Simulation summary

UReB₄ in P2/m by r2SCAN meta-GGA → theoretical density 12.54 g/cm³, energy relative to competing phases 77 meV per atom, E_coh 6.80 eV per atom, total DOS at the Fermi energy 0.39 per eV per atom
La3SmInBiAs3 in P4/nmm by r2SCAN meta-GGA (remark: 4f moments left out) → net magnetic moment μ 0.00 μB per atom
Nb₃Re in Fm3̄m by r2SCAN meta-GGA → volume 16.9 A^3/atom
Ra₂Sr₂Ta₃NbO₁₄ in Pmm2 by HSE06 hybrid DFT → net magnetic moment μ 0.00 μB per atom
BaMgO2 in P3121 by a fit to the RPA's screening (on r2SCAN's bands) → inverse screening length 1.31 Å⁻¹
KSm63 in Fm-3m by r2SCAN meta-GGA → volume 34.2 A^3/atom
ZrGe in Fm3̄m by GGA-PBEsol → net magnetic moment μ 0.00 μB per atom
LaSn22SbO48 in Cmm2 by a learned potential, harmonic, on a structure that the potential relaxed and DFT didn't → lowest Γ-point optical phonon frequency from a machine-learned potential (negative if imaginary) -52 cm⁻¹, maximum phonon frequency at Γ from a machine-learned interatomic potential (no NAC) 818 cm⁻¹, MLIP-predicted frequency of the softest cell-doubling mode (negative for an unstable mode) -54 cm⁻¹, largest imaginary phonon frequency from a machine-learning potential (given as negative, 0 if none) -54 cm⁻¹, phonon ω_max (MLIP) 822 cm⁻¹
La₂Zr₂O₅SeS in I4mm by r2SCAN meta-GGA → volume 18.4 A^3/atom
Zr₅MoN₆ in C2/m by r2SCAN meta-GGA → theoretical density 7.51 g/cm³, energy relative to competing phases 65 meV per atom, E_coh 6.90 eV per atom, total DOS at the Fermi energy 0.40 per eV per atom
BaSrTiGeO₆ in F4̄3m by HSE06 hybrid DFT → calculated smallest direct band-gap energy Eg,dir 4.31 eV, calculated band gap with SOC 4.30 eV
Sr₄GeS₂ in I4₁/amd by r2SCAN meta-GGA → calculated VBM–CBM gap 0.66 eV
TlIn₂Ga₂O₆(AsO₄) in R3̄ by HSE06 hybrid DFT → calculated VBM–CBM gap 2.52 eV
HgTeO3 in P-1 by r2SCAN meta-GGA → heat of formation -0.84 eV per atom; vs measured: HgTeO3 (phase not stated): formation enthalpy -441.62 kJ/mol, or -0.91542 eV/atom
Rb₂Ge₂Se₅ in I4̄2m by r2SCAN+rVV10, without spin-orbit coupling, at 300 K → DOS effective mass of electrons mde 0.42 m_0, hole DOS mass 1.25 m_0
TlCaPb₂SnV₃O₁₂ in P1̄ by HSE06 hybrid DFT → heat of formation -2.11 eV per atom
Li₂Ir₂Zn₃Ga in Pn3̄m by r2SCAN meta-GGA → net magnetic moment μ 0.00 μB per atom
MgZrN2 in P3m1 by r2SCAN meta-GGA → theoretical density 4.69 g/cm³, energy relative to competing phases 96 meV per atom, E_coh 5.76 eV per atom
ZnInSbTe in Pmn2₁, (122) surface by r2SCAN+rVV10 → E_surf 0.50 J m-2
scheelite-type HfGeO₄ by r2SCAN0 → volume 10.2 A^3/atom; vs measured: volume 10.34 Å³/atom (diffraction)
Sc₇TiP₈ in Fm3̄m by r2SCAN meta-GGA → theoretical density 3.46 g/cm³, energy relative to competing phases 15 meV per atom, E_coh 5.38 eV per atom, total DOS at the Fermi energy 0.17 per eV per atom
GeSi2O6 in C2 by r2SCAN+rVV10, without spin-orbit coupling, over all directions → average electron effective mass 0.52 m_0
GaAlS₃ in Cmc2₁ by r2SCAN+rVV10 → theoretical density 3.28 g/cm³, energy relative to competing phases 5 meV per atom, E_coh 4.24 eV per atom
Bi₄Ti₉O₁₈ in P1̄, neutral O-site vacancy by GGA-PBEsol → change in total supercell magnetisation on introducing a vacancy 0.00 μB